[BLYP] BaScIrO6 (P312): calculated band gap = 0.00 eV
[DFT-HSE06] rhombohedral MgS3Se2Zn4 (#160): calculated smallest direct gap = 2.553 eV, hole mass (harmonic mean over directions) = 0.430 m_e
[DFT (LDA)] trigonal BaFeO6Pt (#163), spin polarization neglected (remark: doubtful: it includes the strain energy of another functional's geometry): energy relative to the ferromagnetic start = 309.8 meV per Fe atom
[r2SCAN-L] CrCl3 (Pm-3m): net moment = 0.75 μB/atom; vs measured: CrCl3 (rhombohedral low-temperature phase, R-3): saturation moment per atom = 0.75 μB (in a saturating field, 2 K, magnetization)
[MACE-MPA-0 (machine-learned potential)] monoclinic ordered Ge1.25Si1.75C (#6), +1% axial strain in the [001] direction: energy relative to the unstrained cell = 0.500 meV/atom, uniaxial stress, positive in tension = 1.027 GPa
[TM] tetragonal MgPd2Pt (#123): density of states within about 0.4 eV of the Fermi level = 0.826 states/eV per atom
[PET-MAD-S 1.6 (machine-learned potential)] tetragonal Ba2Cu2F2STe (#99): bulk modulus = 57 GPa
[DFT-r2SCAN] orthorhombic Al4SSe4Te (#25), under biaxial strain of +3% in the (100) plane: mean electron mass = 0.28 m_e
[DFT-r2SCAN] rhombohedral Fe3Zn (#166) (remark: doubtful: it includes the strain energy of another functional's geometry): energy of formation = 0.24 eV/atom
[DFT-r2SCAN] tetragonal CuFSeSr (#129), under biaxial strain of -0.75% in the (001) plane (remark: doubtful): hole mass (harmonic mean over directions) = 0.761 m_e
[DFT-HSE06] pyrochlore Lu2O7Pt2, under biaxial strain of -2.4% in the (111) plane: calculated band gap = 3.26 eV
[DFT-HSE06] trigonal Ag2KSe2Tl (#164): mean electron mass = 0.11 m_e
[MACE-MPA-0 (machine-learned potential)] tetragonal Al3Co6MoNb2 (#123): energy of formation = -0.34 eV/atom
[DFT-HSE06] triclinic C10H14O4Pt (#2), external pressure of 6 GPa: calculated band gap = 3.11 eV
[optB86b-vdW] tetragonal CaNiO (#131): volume = 14.4 Å³/atom
[N12] tetragonal Ag2AlLaPb (#107), ordered I4mm structure with 50% unlike-atom pairs: density of states within about 0.4 eV of the Fermi level = 0.501 states/eV per atom
[DFT-HSE06] trigonal AsGa3PSb (#156): calculated band gap = 0.31 eV
[DFT-r2SCAN] monoclinic Cu2HgSSe3Sn (#8): reflectance at 589 nm = 28.18 %, refractive index at 589 nm = 2.795, extinction coefficient at 589 nm = 1.079, refractive index at 193 nm = 2.040, extinction coefficient at 193 nm = 1.658
[optB88-vdW] perovskite LaNiO3 (#167): density of states within about 0.2 eV of the Fermi level = 0.324 states/eV per atom
[DFT-r2SCAN] tetragonal AgBaFSe (#129): elastic constant C13 = 42.12 GPa, elastic constant C33 = 62.58 GPa, elastic constant C44 = 30.04 GPa, Poisson's ratio (Hill average) = 0.302, longitudinal speed of sound in a polycrystal = 3.682 km/s, transverse speed of sound in a polycrystal = 1.962 km/s
[PET-MAD-S 1.6 (machine-learned potential)] monoclinic Ag2Al9Cu4 (#12): volume = 14.7 Å³/atom
[G0W0+BSE] tetragonal O4SiTi (#88): binding energy of the lowest direct exciton = 0.629 eV, energy of the lowest bright exciton = 3.595 eV, refractive index at 589 nm with excitons = 2.393
[DFT-r2SCAN] orthorhombic Mg2SSe2TeZn2 (#38): mean electron mass = 0.20 m_e
[MACE-MPA-0 (machine-learned potential)] hexagonal CaHMnP (#186) (remark: not the ground state): lowest optical phonon at the zone centre (negative if imaginary) = 82.55 cm⁻¹